First-principles data

Zr3NbTi2Ge4 in Amm2 (+1.6% biaxial strain in the (100) plane, other dimensions held) was studied in r2SCAN-L, where its density of states within about 0.2 eV of the Fermi level equals 0.817 states/eV per atom.
Ba2Ti2SnO8 in C2/m was studied in SevenNet-0 (machine-learned potential), where its lowest optical phonon at the zone centre (negative if imaginary) equals -79.72 cm⁻¹.
Within DFT (PBEsol), NiTlSe in C2/m is found to have a density of states within about 0.2 eV of the Fermi level of 0.314 states/eV per atom.
Within DFT (PBEsol), BaPd2Ga in Pmmn is found to have an energy of formation of -0.68 eV/atom.
Within hybrid DFT (HSE06), In2Al4P5Sb in P3m1 (+0.5% biaxial strain in the (10-10) plane) is found to have a theoretical band gap of 0.92 eV.
Within DFT (r2SCAN), BaFe2N4O14 in C2/c is found to have a net moment of 0.30 μB/atom.
CuAsSeTe in R-3m was studied in r2SCAN+D3(BJ), where its volume equals 22.6 Å³/atom.
Zr2N2Te in Immm (+2% biaxial strain in the (001) plane) was studied in hybrid DFT (HSE06), where its onset of strong absorption (10 per μm) equals 3.120 eV, its reflectance at 589 nm equals 25.92 %, its refractive index at 589 nm equals 3.072, its extinction coefficient at 589 nm equals 0.067, its refractive index at 193 nm equals 1.919 and its extinction coefficient at 193 nm equals 1.635.
Measurements on Bi2Se2Te (R-3m) find a volume of 29.43 Å³/atom (diffraction). Bi2Se2Te in Pm was studied in r2SCAN+D3(BJ), where its volume equals 31.1 Å³/atom.
Within DFT (r2SCAN), LiAl2 in Fm-3m is found to have a density of states within about 0.2 eV of the Fermi level of 0.342 states/eV per atom and a mean Fermi velocity of 11.70 10⁵ m/s.
Within PET-OMAD-S (machine-learned potential), AgAlSiS4 in I-4 is found to have a lowest optical phonon at the zone centre (negative if imaginary) of 63.90 cm⁻¹.
Within DFT (r2SCAN), Tl3GaAlSb5 in Imm2 (-1.6% biaxial strain in the (010) plane) is found to have a density of states within about 0.2 eV of the Fermi level of 0.037 states/eV per atom, an energy relative to the unstrained cell of 4.510 meV/atom and a mean in-plane stress, positive in tension of -1.342 GPa.
Pb2HfNbSe6 in P4/mmm was studied in DFT (r2SCAN), where its density equals 7.179 g/cm³, its mean distance to the nearest neighbour equals 2.753 Å, its lattice constant a equals 5.112 Å, its lattice constant c equals 10.26 Å and its mean distance from the Pb site to its 12 nearest neighbours equals 3.620 Å.
CoAg5 in P4/mmm was studied in DFT (PBEsol), where its density of states within about 0.2 eV of the Fermi level equals 0.680 states/eV per atom, its spin polarisation near the Fermi level equals -64.94 %, its largest spin moment on one atom equals 1.775 μB and its orbital moment of the most magnetic element equals 0.136 μB.
C46H26Br6N8O12 in P-1 (at 3 GPa) was studied in rVV10, where its longest distance from C to its first shell of neighbours equals 1.548 Å and its change in volume equals -12.54 %.
Within HSE06+D3, C3H3ClN2O3 in P2_1/m is found to have a theoretical smallest direct gap of 4.427 eV and a hole mass (harmonic mean over directions) of 3.280 m_e.
DyGaH4F2 in I4/mmm was studied in SevenNet-0 (machine-learned potential), where its elastic constant C11 equals 36.21 GPa, its elastic constant C12 equals 28.53 GPa, its elastic constant C13 equals -5.06 GPa, its elastic constant C33 equals 128.1 GPa and its elastic constant C44 equals -50.81 GPa.
Within GW (G₀W₀@HSE06), Zn2Si2As3P in C2 is found to have a theoretical smallest direct gap of 1.913 eV.
half-Heusler VCoSb (spins parallel) was studied in rVV10, where its largest spin moment on one atom equals 1.045 μB.
Within DFT (PBEsol), PtIn2GeO6 in R3 is found to have a volume of 11.9 Å³/atom.
TiZr2C2 in Immm (+3% biaxial strain in the (001) plane) was studied in DFT (r2SCAN), where its volume equals 15.1 Å³/atom.
Within HSE06+BSE, C6H6Se6 in P2_1/c is found to have a binding energy of the lowest direct exciton of 0.784 eV and an energy of the lowest bright exciton of 2.168 eV.
Within DFT (PBEsol), Ag2CdPbS3Te in Cm is found to have an elastic Debye temperature of 163.6 K.
ordered Mo0.5W0.5Al5 in P312 was studied in hybrid DFT (HSE06), where its density of states within about 0.4 eV of the Fermi level equals 0.148 states/eV per atom, its shear modulus (Hill average) equals 108.9 GPa, its Young's modulus (Hill average) equals 257.1 GPa, its elastic constant C11 equals 262.0 GPa, its elastic constant C12 equals 66.60 GPa and its elastic constant C13 equals 62.29 GPa.